We ran hybrid DFT (HSE06) on In₂S₂Se₂Zn [No. 35] and found that its volume is 25.9 Å³ per atom. When CoGeTi₂ [No. 26] is calculated with PET-OMat-S (machine-learned potential), the volume is 15.0 Å³ per atom. When NSiTi₂ [No. 166] is calculated with DFT (r2SCAN), the volume is 12.5 Å³ per atom. We ran WC on Cd₃Hg₃Mg₄S₂Se₈ [No. 6] and found that its volume is 26.9 Å³ per atom. When Ca₂In₆Mg [No. 164] is calculated with PET-OMat-S (machine-learned potential), the volume is 27.3 Å³ per atom. We ran r2SCAN+D3(BJ) on Ge₃HfPd₃Sc₂ [No. 38] and found that its volume is 16.7 Å³ per atom. When BaFMgP [No. 129] is calculated with PET-MAD-S 1.6 (machine-learned potential), the volume is 22.1 Å³ per atom. When O₈Ti₂VW [No. 65] is calculated with DFT (r2SCAN) (remark: not the ground state), the volume is 10.7 Å³ per atom. When double perovskite Ba₂DyO₆Sb is calculated with MS0, the volume is 15.1 Å³ per atom. Measurements on Ba2DyO6Sb (Fm-3m) find a volume of 14.98 Å³/atom (diffraction). We ran DFT (PBEsol) on La4AlIn3O4 [I4mm] and found that its volume is 22.7 Å³ per atom. We ran hybrid DFT (HSE06) on GaIn₃O₁₆V₄ [No. 5] and found that its volume is 10.6 Å³ per atom. We ran BEEF-vdW on Sn₂Ti₅Zr [No. 25] and found that its volume is 18.9 Å³ per atom. We ran MACE-MPA-0 (machine-learned potential) on GeMg₂O₆Si [No. 8] (remark: doubtful: it relaxed to a cell whose proportions differ from the given one's by over 8%) and found that its volume is 11.5 Å³ per atom. We ran PET-OMat-S (machine-learned potential) on CLaSc [No. 59] and found that its volume is 23.1 Å³ per atom. When Mo₃N₄Ta₄W [No. 107] is calculated with DFT (PBEsol), the volume is 12.2 Å³ per atom. We ran DFT (PBEsol) on CsNa5Bi2 [P3m1] and found that its volume is 36.3 Å³ per atom.